DFT results

In₃AlSbP₂As (#46), +2% biaxial strain in the (001) plane by r2SCAN meta-GGA -> V/N 27.6 Å³/atom
lutetium monogermanide (#63) by r2SCAN meta-GGA -> V/N 21.0 Å³/atom
Ti2Fe2RhPdAl2 (P-4m2) by PET-OMat-S (machine-learned potential) -> V/N 13.5 Å³/atom
C₁₈H₁₂N₂S₂ (#2), at 8 GPa by r2SCAN+D3(BJ) -> V/N 8.1 Å³/atom
Zr6TiV3Ag2 (Cmcm) by DFT (PBEsol) (remark: not the ground state) -> V/N 18.4 Å³/atom
GaBN₂ (#115) by MACE-MPA-0 (machine-learned potential) -> V/N 8.5 Å³/atom
LiFeBr₂I₂ (#5), -0.75% biaxial strain in the (001) plane by DFT (PBEsol) -> V/N 33.3 Å³/atom
NiCu₄Ag₂In₂ (#12) by PET-OMat-S (machine-learned potential) -> V/N 15.1 Å³/atom
chalcopyrite CdGeP2 (I-42d), +2.4% biaxial strain in the (110) plane by r2SCAN meta-GGA -> V/N 23.2 Å³/atom; vs experimental value: unstrained CdGeP2 (I-42d): volume = 22.15 Å³/atom (diffraction)
La4ZnPdN4 (Cmmm) by DFT (PBEsol) -> V/N 17.4 Å³/atom
BaV₂SnO₆ (#123) by r2SCAN meta-GGA -> V/N 11.8 Å³/atom
YPdSi (#194) by DFT-LDA -> V/N 18.4 Å³/atom
Zr₂MoC₂ (#127) by r2SCAN meta-GGA -> V/N 12.9 Å³/atom
Cr₂CoGe (#216) by DFT (PBEsol) (remark: doubtful) -> V/N 11.6 Å³/atom
Nb₃PbO₆ (#182) by r2SCAN meta-GGA -> V/N 14.5 Å³/atom
C₂₀H₁₃Br₂P (#2) by r2SCAN+D3(BJ) (remark: doubtful: the cell isn't fully relaxed) -> V/N 11.5 Å³/atom; vs experimental value: volume = 11.92 Å³/atom (170 K, diffraction)
Sr₃Pt (#182) by DFT (PBEsol) -> V/N 40.4 Å³/atom
Nb₂ReTe₆ (#12) by rev-vdW-DF2 -> V/N 26.2 Å³/atom
LaNb₂Al₄ (#139) by r2SCAN meta-GGA -> V/N 19.4 Å³/atom
BaLa₂SnO₆ (#148) by DFT-LDA -> V/N 16.2 Å³/atom
CdMoF₆ (#148), +1.6% biaxial strain in the (0001) plane by WC -> V/N 14.7 Å³/atom
C24H12B2N4S4 (P-1), at 0.5 GPa by r2SCAN+D4 -> V/N 11.8 Å³/atom; vs experimental value: C24H12B2N4S4 (P-1) at ambient pressure: volume = 12.53 Å³/atom (173 K, diffraction)
YRuIr (#74), -2.4% biaxial strain in the (001) plane by DFT (PBEsol) -> V/N 17.1 Å³/atom
TaAu (P4/mmm) by SevenNet-l3i5 (machine-learned potential) -> V/N 17.8 Å³/atom
InGaAlSb₃ (#8) by SevenNet-0 (machine-learned potential) -> V/N 27.8 Å³/atom
TlGeSbBr6 (P312) by HSE06 hybrid DFT -> V/N 37.3 Å³/atom
Ir₃Ge (#221) by r2SCAN meta-GGA -> V/N 14.3 Å³/atom
Mg₄Ce₂PtCu (#38) by PET-OMat-S (machine-learned potential) -> V/N 22.6 Å³/atom
Co₂Pd₃Pt₄ (#12) by DFT (PBEsol) -> V/N 14.0 Å³/atom
Mn2Co3Si (Cmmm), -3% biaxial strain in the (001) plane by SevenNet-0 (machine-learned potential) -> V/N 11.3 Å³/atom
BaSr₃Zr₄O₁₂ (#111) by HSE06 hybrid DFT -> V/N 14.1 Å³/atom
POF (#4), +2.4% uniaxial strain along [001] by DFT-LDA -> V/N 14.4 Å³/atom